Computed values

Within DFT (r2SCAN), FeCoPd4Ni10 (space group #12) (uniaxial strain ε = +1% along [010]) is found to have a computed band gap Eg of 0.0 eV. Within DFT-LDA, CuAg (space group #51) is found to have a computed band gap Eg of 0.0 eV. Within DD-r²SCANH, Se2S (space group P21) (at 8 GPa) is found to have a computed band gap Eg of 1.6 eV. Within hybrid DFT (HSE06), Co2IrNi3Ga2 (space group #115) is found to have a computed band gap Eg of 0.0 eV. Bi2InO4F (space group C2/m) was studied in PBEsol+D3(BJ), where its computed band gap Eg equals 2.1 eV. Within DFT (PBEsol), Ta3Sn (space group #223) (-1% equibiaxial strain in (110)) is found to have a computed band gap Eg of 0.0 eV. When unstrained Ta3Sn (A15, Pm-3n) is measured, the band gap is 0 eV (a metal, no gap). W3S2Se2Te2 (space group #156) was studied in HSE12s (remark: doubtful: the gap is so narrow that the bands may be crossed or inverted), where its computed band gap Eg equals 0.1 eV. Within GW (G0W0@r²SCAN), V2O5 (space group C2/c) (on the lattice of Ta2O5) is found to have a computed band gap Eg of 2.6 eV. In experiments on unstrained V2O5 (orthorhombic layered (Pmmn)), the optical gap is 2.38 eV (optical reflectance). HfSnPt2S8 (space group #10) was studied in vdW-DF-C09, where its computed band gap Eg equals 0.8 eV. Within PBEsol+DMFT, ZrPdAuIn (space group F-43m) (+2% biaxial strain in the (111) plane) is found to have a computed band gap Eg of 0.0 eV. Within SOGGA, Hf4NbS8Te2 (space group #156) is found to have a computed band gap Eg of 0.0 eV. CdHg2ZnTe4 (space group #82) (-0.8% equibiaxial strain in (001)) was studied in CAM-B3LYP, where its computed band gap Eg equals 2.9 eV. TiMnO3-II was studied in hybrid DFT (HSE06), where its computed band gap Eg equals 3.1 eV. IrCu (space group #141) was studied in hybrid DFT (HSE06), where its computed band gap Eg equals 0.0 eV. LaAuO3 (space group #221) was studied in vdW-DF-cx, where its computed band gap Eg equals 0.0 eV. L12 ZrIr3 (space group #221) was studied in PBEsol+SOC, where its computed band gap Eg equals 0.0 eV. Within PBE0, Cs3Rb2CuBiSb (space group #160) (at p = 4 GPa) is found to have a computed band gap Eg of 2.4 eV. Cu6InSn2 (space group #12) was studied in DFT (PBEsol), where its computed band gap Eg equals 0.0 eV. Within HSEsol, Ge2TeSe (space group #123) (uniaxial strain ε = -1% along [110]) is found to have a computed band gap Eg of 0.0 eV. Within DFT-LDA, C16H4F6P2Te2 (space group #2) is found to have a computed band gap Eg of 1.1 eV. Co5PtNi2 (space group #139) was studied in hybrid DFT (HSE06), where its computed band gap Eg equals 0.0 eV. Within DFT (r2SCAN), hexalithium uranate (space group #166) (+3% equibiaxial strain in (0001)) is found to have a computed band gap Eg of 2.4 eV. hexagonal germanium oxide was studied in hybrid DFT (HSE06), where its computed band gap Eg equals 5.5 eV. As measured, GeO2 (P3121) has a band gap of 6.6 eV (hexagonal, quartz type). Within DFT (r2SCAN), V4Fe2NiPtSn4 (space group I-4) (on the lattice of Nb4Fe2NiPtSn4) is found to have a computed band gap Eg of 0.5 eV. CoSeCl (space group #12) was studied in hybrid DFT (HSE06), where its computed band gap Eg equals 2.2 eV. YCu2Sn2 (space group #129) (+2% equibiaxial strain in (001)) was studied in HSE12s, where its computed band gap Eg equals 0.0 eV. Within hybrid DFT (HSE06), Cd3CaO4 (space group #65) (-0.5% equibiaxial strain in (001)) is found to have a computed band gap Eg of 1.6 eV. Within hybrid DFT (HSE06), SrCuSn (space group #194) is found to have a computed band gap Eg of 0.0 eV. Ge3Si3N8 (space group #146) was studied in LC-ωPBE, where its computed band gap Eg equals 10.6 eV. Within HSE06+D3, CH3N3O2Se (space group #2) (at the lattice parameters of CH3N3O2S) is found to have a computed band gap Eg of 5.1 eV. Within SOGGA, MgZnAl4Se8 (space group #160) is found to have a computed band gap Eg of 0.7 eV. Within r²SCAN+rVV10, Pb2Mo2NO5 (space group #123) is found to have a computed band gap Eg of 0.0 eV.